First-principles data

Crystal, Space group, Theory, Volume [Å³ per atom], observed
Co3Sn2S2, R-3m, vdW-DF-cx, 15.1, volume 15.54 Å³/atom (diffraction)
fluorite-type LaH₂, #225, LDA, 14.3, volume 15.17 Å³/atom (diffraction)
Hg₃AsS₄Cl, #186, optB88-vdW, 24.9, -
C15 V₂Ta, -, BLYP, 15.6, volume 15.29 Å³/atom (diffraction)
Bi₄O₉B₂, #14, HSE06+D3, 13.2, volume 13.55 Å³/atom (diffraction)
rock-salt EuSe, -, vdW-DF2, 31.1, volume 29.66 Å³/atom (diffraction)
chalcopyrite AlAgTe₂, -, r²SCAN, 30.8, volume 29.31 Å³/atom (diffraction)
Ir2S3, Pbcn, rev-vdW-DF2, 15.9, -
tetragonal TlSe, -, RPBE, 33.4, volume 28.02 Å³/atom (diffraction)
rock-salt NiO, -, vdW-DF2, 10.0, volume 9.12 Å³/atom (diffraction)
orthorhombic PbCl₂, -, r2SCAN+D3, 26.0, volume 25.91 Å³/atom (diffraction)
InVO4, Cmcm, revPBE+D3, 13.7, volume 13.53 Å³/atom (diffraction)